Calculated properties

Compound; Symmetry; System; Method; Calculated band gap [eV]; observed
InGa2N3; No. 8; -2% (100) biaxial strain; PBE0@PBE; 2.31; -
perovskite BaSnO3; -; -0.5% axial strain in the [111] direction; PBE0@PBE; 3.34; unstrained BaSnO3 (cubic perovskite, Pm-3m): band gap = 2.99 eV (single crystal, 297 K, indirect, optical transmission)
Hf2Ti2CN3; No. 160; (0001) in-plane biaxial strain of +2%, no out-of-plane cell relaxation; AM05; 0.00; -
Ba2FeTaO6; No. 123; under 12 GPa; DFT-PBEsol; 0.00; -
PtPdSi; No. 216; +3% axial strain in the [001] direction; DFT (LDA); 0.00; -
ScInGa2O6; No. 146; -; mBJ; 4.48; -
K4ZnP2; No. 166; -; HSE06@PBE; 1.69; -
ordered Hf0.25Ti0.75O2; No. 21; -; DFT-PBE; 2.26; -
ZrBr4; No. 13; +1.5% (001) biaxial strain; r2SCAN+D3(BJ); 3.16; -
TiMoS4; -; isolated sheet; GFN1-xTB (tight binding); 0.00; -
Sn2SiS4; No. 14; +4.5% [010] uniaxial strain, lateral dimensions fixed; rev-vdW-DF2; 1.92; unstrained Sn2SiS4 (monoclinic, P21/c): band gap = 2.0 eV
Ru2NiGe2Si; No. 156; -; optB88-vdW; 0.00; -
ZnSnO2; P4mm; at 2 GPa; rev-vdW-DF2; 1.21; -
GeSiSb2Cl2; No. 25; -; r2SCAN+rVV10; 0.00; -
B20 CoSi; -; under 2 GPa; DFT-PBE; 0.00; -
LuTaO4; P-4m2; -; PBE0; 4.86; -
LiCaLaHf3O9; P3m1; -; DFT-PBEsol; 3.59; -
MgZn2O3; No. 186; -; DFT-PBEsol; 1.30; MgZn2O3 (alloy, P63mc): band gap = 3.99 eV (film, optical transmission)
NaLi2CuTiSe4; No. 111; -1% (001) biaxial strain; hybrid DFT (HSE06); 2.60; -
CsHgF3; No. 221; cell parameters taken from CsPbF3; GLLB-SC; 2.61; -
ordered In0.5Sc0.5N; No. 115; -0.5% (001) biaxial strain; PBE0; 3.05; -
cubic double perovskite Cs2InSbBr6; -; (111) in-plane biaxial strain of -3%, no out-of-plane cell relaxation; DFT (r2SCAN); 0.00; -
GeSi2N4; No. 160; -; DFT (LDA); 2.56; -
BaFBr; No. 129; cell parameters taken from BaFCl; PBE0; 6.58; unstrained BaFBr (P4/nmm): optical gap = 7.6 eV (excitation spectrum threshold)
TaNbP2; Cm; -; B3LYP; 0.00; -
LaScSi2O7; C2; -3% biaxial strain in the (001) plane; hybrid DFT (HSE06); 6.63; -
AgScO2; No. 166; -; mBJ; 2.97; optical gap = 3.8 eV (powder, diffuse reflectance)
calcite LuBO3; R-3c; -2% biaxial strain in the (0001) plane; DFT-PBEsol; 4.76; -
Hf7CN6; No. 166; +2% (0001) biaxial strain; DFT-PBEsol; 0.00; -
rock-salt LiCl; -; +1% (001) biaxial strain; WC; 6.25; unstrained LiCl (NaCl structure, Fm-3m): band gap = 9.4 eV
CdHgBr2I2; No. 115; -1% axial strain in the [110] direction; B3LYP; 2.45; -
rock-salt MgO; -; -; HSE03; 6.25; band gap = 7.7 eV (approximate)